Computed values

We ran MACE-MPA-0 (machine-learned potential) on IrAlO4 in I41md and found that its second-order elastic constant C44 is 90.99 GPa, its maximum zone-centre vibrational frequency of the computational cell is 650.8 1/cm, its Poisson's ratio from the Hill-averaged bulk and shear moduli is 0.309, its longitudinal sound velocity v_l (polycrystalline) is 6.141 km s⁻¹, its transverse wave speed c_T in a polycrystalline solid is 3.228 km s⁻¹ and its θ_D from elastic constants is 497.3 K.
We ran r2SCAN on Co1 Ge4 Mo4 Ni3 in Pm, no. 6 and found that its theoretical band gap is 0.00 eV.
When Rh4 Sc1(110) in I4/m, no. 87 (8.6-Å-thick slab) is calculated with PBEsol, the electron work function is 4.86 eV.
When a (0001)-oriented film of Ac1 At3 (approx. thickness 12 Å, Br instead of the outermost At) is calculated with HSE06, the theoretical band gap is 3.00 eV.
When Sn5 Te6 in C2/m, no. 12 is calculated with LDA, the mean density of states in a window of roughly ±0.4 eV centred on E_F is 0.514 states/eV per atom.
When Ruddlesden–Popper potassium tetrafluoronickelate is calculated with r2SCAN (remark: not the ground state), the cell volume per atom is 14.9 Å^3/atom. Measurements on it find a volume of 15.06 Å³/atom (diffraction).
We ran r2SCAN+rVV10 on Mg2 Ni1 O3(112̄0) in P3̄m1, no. 164 (4.5-Å-thick slab) and found that its total magnetic moment per atom is 0.22 Bohr magnetons per atom.
We ran LAK on neutral Alᵢ in ordered AlAs₀.₈₇₅Sb₀.₁₂₅ in Cm, no. 8 (48 atoms per supercell, pure elements as reference) (remark: doubtful: it includes the strain energy of another functional's geometry) and found that its energy of formation is 4.09 eV.